Within HSE06, substitutional gallium on the magnesium site (Ga<sub>Mg</sub>) in MgLaNO (Pca2<sub>1</sub>) (site fraction 1/8) is found to have a calculated largest spacing between adjacent energy levels near the Fermi level of 1.779 eV and a calculated occupied-unoccupied gap of 0.000 eV.

Within HSE06, substitutional sulfur on the oxygen site (S<sub>O</sub>) (next to 2 Nb) in potassium niobium oxide (KNbO<sub>3</sub>) (P4mm) (site fraction 1/24) is found to have a calculated largest spacing between adjacent energy levels near the Fermi level of 2.067 eV and a calculated occupied-unoccupied gap of 2.067 eV.

Substitutional antimony on the tellurium site (Sb<sub>Te</sub>) (site 2 of 3) in Cd<sub>6</sub>SSe<sub>2</sub>Te<sub>3</sub> (Cm) (11.1% Sb doping) was studied in HSE06, where its calculated largest spacing between adjacent energy levels near the Fermi level equals 0.756 eV and its calculated occupied-unoccupied gap equals 0.000 eV.

In substituting for Tl in PdTl2F6 (Fm-3m) (1 in 8) was studied in PBEsol, where its calculated largest spacing between adjacent energy levels near the Fermi level equals 1.074 eV and its calculated occupied-unoccupied gap equals 1.074 eV.

In<sub>5</sub>Ga<sub>3</sub>Se<sub>7</sub>S (P1) was studied in B1WC, where its calculated largest spacing between adjacent energy levels near the Fermi level equals 1.348 eV and its calculated occupied-unoccupied gap equals 1.348 eV.

A neutral native cadmium interstitial (Cd<sub>i</sub>) in CdGeTeO<sub>6</sub> (P312) (27 atoms/cell) was studied in r²SCAN, where its calculated largest spacing between adjacent energy levels near the Fermi level equals 1.279 eV and its calculated occupied-unoccupied gap equals 0.966 eV.

Within HSE06, Cs<sub>6</sub>Li<sub>9</sub>S<sub>2</sub>Br<sub>13</sub> (Cm) (close dopant pair) is found to have a calculated largest spacing between adjacent energy levels near the Fermi level of 3.811 eV, a calculated occupied-unoccupied gap of 3.811 eV and an E(pair) − E(isolated defects) of -2.154 eV.

A neutral vacancy on the oxygen sublattice (v<sub>O</sub>) (site 1 of 6) in magnesium scandium vanadium oxide (MgSc<sub>2</sub>VO<sub>6</sub>) (P1) (30 atoms/cell) was studied in PBEsol0, where its calculated largest spacing between adjacent energy levels near the Fermi level equals 2.849 eV, its calculated occupied-unoccupied gap equals 2.849 eV, its total spin moment m<sub>s</sub> of the cell equals 5 μ_B and its highest spin magnetic moment among all atomic sites equals 1.599 μ_B.

A neutral Li-on-K antisite in KLiMgO2 (C2/m) (30-atom cell) was studied in r²SCAN, where its calculated largest spacing between adjacent energy levels near the Fermi level equals 3.896 eV and its calculated occupied-unoccupied gap equals 3.896 eV.

A Ti substitutional on Cu (Ti_Cu) in orthorhombic CZGS (1 out of 8) was studied in r2SCAN+D3(BJ)-ATM, where its calculated largest spacing between adjacent energy levels near the Fermi level equals 0.511 eV and its calculated occupied-unoccupied gap equals 0.511 eV. In experiments on undoped Cu2ZnGeS4 (orthorhombic, Pmn21), the band gap is 2.04 eV.

A neutral vacancy on the gallium sublattice (V<sub>Ga</sub>) (site 1 of 3) in scandium indium gallium nitride (Sc<sub>2</sub>In<sub>3</sub>Ga<sub>3</sub>N<sub>8</sub>) (Cm) (32 atoms/cell) was studied in SCAN+rVV10 (remark: doubtful: the cell, or its vacuum, may be too small for this result), where its calculated largest spacing between adjacent energy levels near the Fermi level equals 0.656 eV and its calculated occupied-unoccupied gap equals 0.656 eV.

Substitutional carbon on the nitrogen site (C<sub>N</sub>) in r-BN (R3m) (site fraction 1/32) was studied in r2SCANh, where its calculated largest spacing between adjacent energy levels near the Fermi level equals 2.975 eV, its calculated occupied-unoccupied gap equals 1.948 eV, its total spin moment m<sub>s</sub> of the cell equals 1 μ_B and its highest spin magnetic moment among all atomic sites equals 0.288 μ_B. As measured, undoped BN (3-layer polytype, R3m) has an optical gap of 5.95 eV (8 K, micro-photoluminescence).